r²SCAN run on Ru2PtNiAl4 (P4mm), (110) surface, 4.3 Å film finished: calculated band gap = 0.00 eV
HISS run on Hg4 Pb1 Se5 (Imm2) finished: calculated band gap = 1.24 eV
MS1 run on ordered In0.4Ga0.4Al0.2N (100) (C2), d_slab = 14.8 Å (remark: doubtful: the gap is so narrow that the bands may be crossed or inverted) finished: calculated band gap = 0.11 eV
PBEsol run on Ba2MgAu (P4/mmm) finished: calculated band gap = 0.00 eV
PBEsol run on α-cristobalite GeO2 (P41212), (001) surface, 9.0 Å film finished: calculated band gap = 2.16 eV; vs measured: bulk GeO2 (rutile, P42/mnm): band gap = 4.68 eV (10 K, optical absorption)
HSE06 run on Ni2 Se2 Y7 (Imm2) finished: calculated band gap = 0.00 eV
HSE06 run on ordered Cd0.2Hg0.4Zn0.4Te (C2) finished: calculated band gap = 1.05 eV
r²SCAN run on Cu2 Hf3 Rh1, (110) surface slab, ~9 Å thick ({110} of the parent cubic lattice), outermost Cu replaced by Au finished: calculated band gap = 0.00 eV